Computed values

Within optB88-vdW, NdO4V (I4_1/amd) is found to have a formation energy from the elements of -3.25 eV/atom. Within G₀W₀@r²SCAN, PRbSe6 (Pca2_1) (r2SCAN+rVV10 optimized structure) is found to have a computed Eg of 2.95 eV. In the lab, BrCs (Pm-3m) shows a bulk modulus of 15.8 GPa. B2 BrCs was studied in HSE06+D3, where its B0 equals 17 GPa. Measurements on MgO3Ti (R-3) find a bulk modulus of 161 GPa (single crystal, high-pressure single-crystal X-ray diffraction). geikielite (MgO3Ti) (R-3) was studied in LDA, under hydrostatic pressure, where its B0 equals 185 GPa.